DFT results

compound, symmetry, case, method, cell volume per atom [Å³/atom], observed
BaCoSe2O8, R-3, ↑↑ spin arrangement, PBEsol, 13.4, -
HfSn3O8, P422, -, r2SCAN, 11.1, -
MgZr2Pt9, P4/mmm, +2% biaxial strain in the (110) plane, HSE06, 16.2, -
Cd2HgZn2Te5, R3m, R3m order with 20% unlike pairs, Stillinger-Weber (force field), 31.5, -
Ni6AgAu, P4/mmm, FM state, PBEsol, 12.0, -
OsCoSn4, I422, -, optB86b-vdW, 19.0, -
NbWPtCu, Pmm2, at p = 16 GPa, PBEsol, 14.0, -
GdY3Cu2O8, Amm2, +2% [010] uniaxial strain, CHGNet 0.3.0 (machine-learned potential), 12.9, -
SbGaCl6, C2, -, HSE06+D3, 27.5, SbGaCl6 (P21/c): volume 29.48 Å³/atom (diffraction)
NOClF4, I4cm, at p = 1 GPa, PET-OMAD-S+D3(BJ) (machine-learned potential), 13.4, -
In3AlAs4, Cm, -, PET-OMat-S+D3(BJ) (machine-learned potential), 27.0, -
CoPd2, Cmcm, -, MACE-MPA-0 (machine-learned potential), 14.2, -